Simulation summary

r2SCAN gives titanium tungsten nitride (Ti$_{3}$WN$_{6}$) (P4/nmm) a V/N of 11.7 Å3/atom.
r2SCAN gives hexagonal gadolinia a V/N of 14.2 Å3/atom. As measured, Gd2O3 (Ia-3) has a volume of 15.70 Å³/atom (diffraction).